Simulation summary

[r2SCAN] PdTeSe in Pmn21: density of states N(E) averaged over approximately EF ± 0.2 eV = 0.490 states/eV per atom, Drude plasma energy ħω_p averaged over directions = 3.662 eV, mean ρ0 × λ over crystal directions = 19.69 10⁻¹⁶ Ω m², relative total energy (P3m1 phase taken as zero) = 37.35 meV atom⁻¹
[HSE06] Ag2HgGeS4 in I-42m, -2% biaxial strain in the (001) plane: calculated lowest direct bandgap = 1.364 eV, E_strain = 3.635 meV atom⁻¹, mean in-plane stress (negative in compression) = -1.268 GPa
[AM05] Sc2AsS in P63/mmc (remark: doubtful: it includes the strain energy of another functional's geometry): ΔHf = -1.70 eV atom⁻¹
[PBEsol] PtCu in Pmmn: polycrystalline shear wave velocity = 1.954 km s⁻¹, Debye temperature (elastic) = 276.4 K [expt.: PtCu (R-3m): Debye temperature 314 K (from the low-temperature heat capacity, on a sample with 50.44 at.% Pt)]
[PBEsol] Cr2Co in Fd-3m (remark: without LO-TO splitting): highest-frequency Γ mode without LO–TO splitting = 346 cm⁻¹
[r2SCAN] Ag3Al5 in Amm2: calculated electronic band gap = 0.00 eV
[PBEsol] W2RuPt in Cmmm: polycrystalline Poisson's ratio ν (Hill average) = 0.282, longitudinal wave velocity of the polycrystalline aggregate = 5.463 km s⁻¹, polycrystalline shear wave velocity = 3.011 km s⁻¹, Debye temperature (elastic) = 407.2 K
[r2SCAN] Li2InAlSe3S in P1: εs = 7.6
[PBEsol] K2InBr5 in C2 (remark: doubtful): hole effective mass mh* harmonically averaged over directions = 2.864 mₑ
[DD-RSH-CAM] In2P2S2Te5Se in P1, uniaxially strained by +0.5% along [010]: calculated electronic band gap = 1.54 eV
[HSE06] Mg2Zn5Te7 in R3m: calculated electronic band gap = 2.32 eV
[HSE06] Na2AgAuF4 in Pm (remark: doubtful: it includes the strain energy of another functional's geometry): NaAgF2–NaAuF2 mixing energy (P21/m endmembers as reference) = 20.71 meV atom⁻¹